Crystal  Symmetry  System  Theory  Remark  Result  lab value
InAl4N5  R-3m, rhombohedral  P = 4 GPa  DFT-r2SCAN  -  unit-cell parameter a 2.926 Å; unit-cell edge length c 36.23 Å; density ρ 5.428 g cm⁻³; avg. NN distance rNN 2.054 Å; smallest first-neighbour distance of nitrogen 2.018 Å; maximum first-shell N–neighbour separation r_max 2.241 Å  -
W3Si4  I4/mmm, tetragonal  -  DFT-PBEsol  -  unit-cell parameter a 3.172 Å; unit-cell edge length c 19.02 Å; density ρ 11.52 g cm⁻³; avg. NN distance rNN 2.573 Å  -
Mg6AlSn  Amm2  -  DFT-r2SCAN  doubtful: the k-mesh, or the interpolation on it, may be too coarse  unit-cell parameter a 5.080 Å; lattice parameter b 6.393 Å; unit-cell edge length c 10.68 Å  -
Al2AsSb  I-42d, tetragonal  biaxial ε∥ = +2.4%, (001) plane  DFT-r2SCAN  -  unit-cell parameter a 6.076 Å; unit-cell edge length c 11.54 Å; density ρ 3.908 g cm⁻³; avg. NN distance rNN 2.544 Å; smallest first-neighbour distance of antimony 2.684 Å; maximum first-shell Sb–neighbour separation r_max 2.684 Å  -
HfTi2N2  Immm, orthorhombic  P = 7.5 GPa  DFT-r2SCAN  -  unit-cell parameter a 3.082 Å; lattice parameter b 4.072 Å; unit-cell edge length c 9.482 Å; density ρ 8.435 g cm⁻³; avg. NN distance rNN 2.077 Å; smallest first-neighbour distance of titanium 2.045 Å  -
In3Al2PAs4  R3m, rhombohedral  -  DFT-r2SCAN  -  unit-cell parameter a 4.166 Å; unit-cell edge length c 51.15 Å; density ρ 4.725 g cm⁻³; avg. NN distance rNN 2.519 Å  -
TiTa  P2_1/m, monoclinic  -  DFT-PBEsol  -  unit-cell parameter a 2.845 Å; lattice parameter b 4.501 Å; unit-cell edge length c 5.424 Å; density ρ 11.09 g cm⁻³; avg. NN distance rNN 2.787 Å; interaxial angle β in the conventional cell 99.35 degrees  -
MgTe  R3m, rhombohedral  P = 1.5 GPa  DFT-r2SCAN  -  unit-cell parameter a 4.516 Å; unit-cell edge length c 33.13 Å; density ρ 3.880 g cm⁻³; avg. NN distance rNN 2.763 Å; smallest first-neighbour distance of tellurium 2.761 Å; maximum first-shell Te–neighbour separation r_max 2.767 Å  MgTe (wurtzite, P63mc) at ambient pressure: density = 3.85 g/cm³
Zn5Se3STe  Cm, monoclinic  biaxial ε∥ = +1%, (001) plane  DFT-r2SCAN  -  unit-cell parameter a 21.16 Å; lattice parameter b 4.075 Å; unit-cell edge length c 5.624 Å; density ρ 5.146 g cm⁻³; avg. NN distance rNN 2.432 Å; smallest first-neighbour distance of sulfur 2.354 Å  -
Y2IrRh  Fm-3m  -  DFT-r2SCAN  -  unit-cell parameter a 6.830 Å; density ρ 9.860 g cm⁻³; avg. NN distance rNN 2.957 Å  -
Au3Cu5  Cmmm  -  DFT-r2SCAN  -  unit-cell parameter a 7.473 Å; lattice parameter b 7.724 Å; unit-cell edge length c 3.833 Å; density ρ 13.64 g cm⁻³; avg. NN distance rNN 2.638 Å; smallest first-neighbour distance of copper 2.609 Å  -
SC16 GaAs  -  biaxial ε∥ = +2.25%, (111) plane  DFT-r2SCAN  -  unit-cell parameter a 7.042 Å; density ρ 5.507 g cm⁻³; avg. NN distance rNN 2.424 Å; smallest first-neighbour distance of gallium 2.412 Å; maximum first-shell Ga–neighbour separation r_max 2.558 Å; lattice strain perpendicular to the (111) planes -1.077 %  unstrained GaAs (phase not stated): density = 5.34 g/cm³ (single crystal, 4 K)
wolframite-type MgWO4  P2/c, monoclinic  biaxial ε∥ = +1.6%, (001) plane  DFT-r2SCAN  -  unit-cell parameter a 4.760 Å; lattice parameter b 5.777 Å; unit-cell edge length c 4.871 Å; density ρ 6.747 g cm⁻³; avg. NN distance rNN 1.875 Å; smallest first-neighbour distance of magnesium 2.074 Å  MgWO4 (P2/c): a = 4.689, b = 5.675, c = 4.929 Å (on the paper's own axes); unstrained MgWO4 (P2/c): density = 6.89 g/cm³
Ti2NbSb  P4/mmm  -  DFT-r2SCAN  -  unit-cell parameter a 3.481 Å; unit-cell edge length c 5.975 Å; density ρ 7.118 g cm⁻³; avg. NN distance rNN 2.870 Å  -
As2OS2  Cmc21  -  r2SCAN+D3(BJ)  -  unit-cell parameter a 3.418 Å; lattice parameter b 15.20 Å; unit-cell edge length c 7.776 Å; density ρ 3.780 g cm⁻³; avg. NN distance rNN 2.087 Å  -
W4Mo  P-1, triclinic  -  DFT-r2SCAN  -  unit-cell parameter a 3.172 Å; lattice parameter b 5.242 Å; unit-cell edge length c 5.246 Å; density ρ 17.41 g cm⁻³; avg. NN distance rNN 2.738 Å; mean separation ⟨d⟩ between molybdenum and its 8 closest neighbors 2.740 Å  -
hexagonal MoP  -  under uniaxial strain of +2.4% in the [1-100] direction  DFT-r2SCAN  -  unit-cell parameter a 3.290 Å; unit-cell edge length c 3.163 Å; density ρ 7.217 g cm⁻³; avg. NN distance rNN 2.456 Å; smallest first-neighbour distance of phosphorus 2.456 Å; maximum first-shell P–neighbour separation r_max 2.471 Å  unstrained MoP (P-6m2): density = 7.2 g/cm³ (X-ray); unstrained MoP (WC type, hexagonal, P-6m2): a = 3.23, c = 3.207 Å
MnCo  Pmma, orthorhombic  P = 4 GPa  DFT-r2SCAN  -  unit-cell parameter a 3.876 Å; lattice parameter b 2.402 Å; unit-cell edge length c 4.268 Å; density ρ 9.516 g cm⁻³; avg. NN distance rNN 2.383 Å; smallest first-neighbour distance of manganese 2.382 Å  -
Mg2SnGeN4  Pmn21  -  DFT-r2SCAN  -  unit-cell parameter a 6.532 Å; lattice parameter b 5.856 Å; unit-cell edge length c 5.329 Å; density ρ 4.822 g cm⁻³; avg. NN distance rNN 1.939 Å  -
CsZn2BO3Cl2  R32, rhombohedral  biaxial ε∥ = -1.5%, (0001) plane  DFT-HSE06  -  unit-cell parameter a 4.924 Å; unit-cell edge length c 29.74 Å; density ρ 3.138 g cm⁻³; avg. NN distance rNN 1.927 Å; smallest first-neighbour distance of cesium 3.435 Å; maximum first-shell Cs–neighbour separation r_max 3.435 Å  -
CaF2-type NiSi2  -  -  DFT-r2SCAN  -  unit-cell parameter a 5.386 Å; density ρ 4.883 g cm⁻³; avg. NN distance rNN 2.332 Å; smallest first-neighbour distance of silicon 2.332 Å; maximum first-shell Si–neighbour separation r_max 2.332 Å  a = 5.395 Å (fluorite), density = 4.83 g/cm³ (cubic, 298 K)
coesite (SiO2)  C2/c  -1% biaxial strain in the (010) plane  DFT-r2SCAN  -  unit-cell parameter a 7.077 Å; lattice parameter b 12.45 Å; unit-cell edge length c 7.063 Å; density ρ 2.949 g cm⁻³; avg. NN distance rNN 1.608 Å; smallest first-neighbour distance of silicon 1.597 Å  SiO2 (coesite, C2/c): a = 7.143, c = 12.36 Å (296 K, monoclinic setting with gamma = 120 deg, X-ray diffraction, on the paper's own axes); unstrained SiO2 (α tridymite, C2/c): density = 2270 kg/m³
HfGeS  P4/nmm  -  DFT-r2SCAN  -  unit-cell parameter a 3.624 Å; unit-cell edge length c 7.935 Å; density ρ 9.023 g cm⁻³; avg. NN distance rNN 2.653 Å; mean separation ⟨d⟩ between sulfur and its 5 closest neighbors 2.708 Å  a = 3.61, c = 7.94 Å (diffraction), density = 9.09 g/cm³ (tetragonal, X-ray density)
TaSn2S2Se4  P3m1, trigonal  -  rVV10  -  unit-cell parameter a 3.743 Å; unit-cell edge length c 18.27 Å; density ρ 5.979 g cm⁻³; avg. NN distance rNN 2.663 Å  -
fluorite-type SrCl2  -  biaxial ε∥ = -1.2%, (111) plane  DFT-r2SCAN  -  unit-cell parameter a 6.973 Å; density ρ 3.106 g cm⁻³; avg. NN distance rNN 3.007 Å; smallest first-neighbour distance of chlorine 3.007 Å; maximum first-shell Cl–neighbour separation r_max 3.057 Å; lattice strain perpendicular to the (111) planes 1.519 %  unstrained SrCl2 (CaF2 type, Fm-3m): a = 6.99 Å; unstrained SrCl2 (cubic, Fm-3m): density = 3.052 g/cm³ (298 K)
Cd3ZnS2Te2  P3m1  at 3 GPa  DFT-HSE06  -  unit-cell parameter a 4.242 Å; unit-cell edge length c 13.95 Å; density ρ 5.516 g cm⁻³; avg. NN distance rNN 2.509 Å; smallest first-neighbour distance of tellurium 2.613 Å; maximum first-shell Te–neighbour separation r_max 2.790 Å  -
VRuCoPt  P-1, triclinic  -  DFT-r2SCAN  -  unit-cell parameter a 3.609 Å; lattice parameter b 3.685 Å; unit-cell edge length c 3.862 Å; density ρ 13.13 g cm⁻³; avg. NN distance rNN 2.579 Å; mean separation ⟨d⟩ between vanadium and its 12 closest neighbors 2.630 Å  -
ZrTiSe4  P2/m, monoclinic  biaxial ε∥ = -1.5%, (100) plane  rVV10  -  unit-cell parameter a 6.169 Å; lattice parameter b 3.652 Å; unit-cell edge length c 6.329 Å; density ρ 5.299 g cm⁻³; avg. NN distance rNN 2.616 Å; smallest first-neighbour distance of zirconium 2.689 Å  -
AgAl7  Pmmm, orthorhombic  -  DFT-r2SCAN  -  unit-cell parameter a 2.842 Å; lattice parameter b 3.995 Å; unit-cell edge length c 11.40 Å; density ρ 3.808 g cm⁻³; avg. NN distance rNN 2.823 Å  -
Hf2Zr2CN3  P-3m1, trigonal  -  DFT-r2SCAN  -  unit-cell parameter a 3.188 Å; unit-cell edge length c 10.97 Å; density ρ 10.20 g cm⁻³; avg. NN distance rNN 2.281 Å  -
alpha-FeSi2  -  biaxial ε∥ = -2.4%, (001) plane  DFT-r2SCAN  -  unit-cell parameter a 2.615 Å; unit-cell edge length c 5.161 Å; density ρ 5.269 g cm⁻³; avg. NN distance rNN 2.327 Å; smallest first-neighbour distance of iron 2.327 Å; maximum first-shell Fe–neighbour separation r_max 2.327 Å  unstrained FeSi2 (tetragonal, P4/mmm): a = 2.7, c = 5.11 Å, density = 4.74 g/cm³ (298 K)
Si3CGe2  I-4m2, tetragonal  under uniaxial strain of -1.2% in the [110] direction  DFT-r2SCAN  -  unit-cell parameter a 3.607 Å; unit-cell edge length c 15.67 Å; density ρ 3.936 g cm⁻³; avg. NN distance rNN 2.188 Å; smallest first-neighbour distance of carbon 2.059 Å; maximum first-shell C–neighbour separation r_max 2.059 Å  -